| crystal | space group | case | method | result | measured |
|---|---|---|---|---|---|
| Ba2CeMoO6 | Fm-3m | - | r²SCAN | shear modulus 63 GPa; elastic modulus 165 GPa | - |
| Ba2VO3F3 | Cm | - | GGA-PBEsol | theoretical density 5.48 g cm⁻³ | - |
| natisite-type Li2O5SiTi | - | gap: HSE06, wavelength: 589, thickness: 500 | an independent-particle absorption spectrum (r2SCAN, shifted to HSE06's gap) | Abbe's number 43.7 | - |
| Cl18Mn8Ni | P-3m1 | - | r2SCAN+U | site magnetic moment (max.) 4.49 μB; saturation magnetisation μ_0M_s 0.73 T; energy of the lowest non-ferromagnetic order relative to the ferromagnetic state -15 meV per magnetic atom | - |
| SrCaTe2 | Pnma | - | GGA-PBE | formation energy -1.67 eV atom⁻¹ | - |
| CsF7Y2 | Cmmm | - | HSE | magnetic moment 0.00 μ_B/atom | - |
| RbAgF4 | C2/m | - | HSE | theoretical band-gap energy 4.10 eV | - |
| AsI3Zn3 | Pm | - | HSE | theoretical band-gap energy 2.44 eV | - |
| Lu2O2(SO4) | C2/c | - | r²SCAN | formation energy -2.89 eV atom⁻¹ | - |
| MnZn2 | P6/mmm | - | GGA-PBE | magnetic moment 0.00 μ_B/atom | - |
| CoIn7Ni14 | Amm2 | double counting: fixed, kelvin: 600 | PBEsol+DMFT at 600 K with a fixed double counting | proportion of states on the magnetic ions at the poorer edge of the DMFT band gap, defined as 0 if the gap is absent or set by a broad band 0.0 % | - |
| MgMn2P2 | P-3m1 | - | r2SCAN+rVV10 | magnetic moment 0.00 μ_B/atom | - |
| PtGa2MoO6 | Cmmm | - | r²SCAN | formation energy -1.61 eV atom⁻¹ | - |
| Pt4Sc3Si4 | Immm | - | GGA-PBEsol | theoretical density 9.75 g cm⁻³; DOS(EF) 0.35 per eV per atom | - |
| C14 Laves phase Cr2Zr | - | - | GGA-PBE | cell volume per atom 15.2 Å^3/atom | volume 15.54 Å³/atom (diffraction) |
| F6RbScZn | P4_2/mmc | nonmagnetic calculation | r²SCAN | formation energy -3.43 eV atom⁻¹ | - |
| O6TcTi2 | Imm2 | - | r2SCAN+U | cell volume per atom 11.8 Å^3/atom | - |
| B2LiO6Sb | Pc | - | r²SCAN | magnetic moment 0.00 μ_B/atom | - |
| Cl4CsRe | C2/c | - | a study of an altermagnet's splitting in HSE06 (with r2SCAN+rVV10's k-mesh correction) | mean altermagnetic spin-splitting energy calculated with the HSE06 hybrid functional 0.064 eV | - |
| BeH4Li2 | P2_1/c | - | r²SCAN | formation energy -0.36 eV atom⁻¹ | - |
| HO2Rh | Pmn2_1 | nonmagnetic calculation | optB86b-vdW | theoretical band-gap energy 1.03 eV | - |
| Ba2Mn3P4Zn | C222 | - | r²SCAN | site magnetic moment (max.) 3.86 μB; saturation magnetisation μ_0M_s 0.27 T | - |
| MoNbO6Ra2 | Fm-3m | - | r²SCAN | magnetic moment 0.00 μ_B/atom | - |
| Cu2MgZrO4 | P-3m1 | - | r2SCANh | theoretical band-gap energy 0.32 eV | - |
| IrPtW | Pnma | - | r²SCAN | formation energy -0.28 eV atom⁻¹ | - |
| FOTi | Pca2_1 | - | r2SCAN+U | cell volume per atom 10.5 Å^3/atom | - |
| B4CoNp | Cmmm | - | r²SCAN | site magnetic moment (max.) 2.89 μB; saturation magnetisation μ_0M_s 0.00 T; absolute value of the spin polarization at EF 0.0 %; energy of the lowest non-ferromagnetic order relative to the ferromagnetic state -40 meV per magnetic atom | - |
| Br3CrTeV | Pm | - | r2SCAN+U+rVV10 | cell volume per atom 26.7 Å^3/atom | - |
| K2Pb2S3 | I2_13 | - | r²SCAN | theoretical density 4.36 g cm⁻³; cohesive energy of the solid 3.27 eV atom⁻¹ | - |
| BC4N | P3m1 | - | r2SCANh | cell volume per atom 5.7 Å^3/atom | - |
| O4RbV2 | C2/m | - | GGA-PBE | formation energy -2.19 eV atom⁻¹ | - |
| Co3Mo2P3W | Amm2 | - | r²SCAN | K0 275 GPa | - |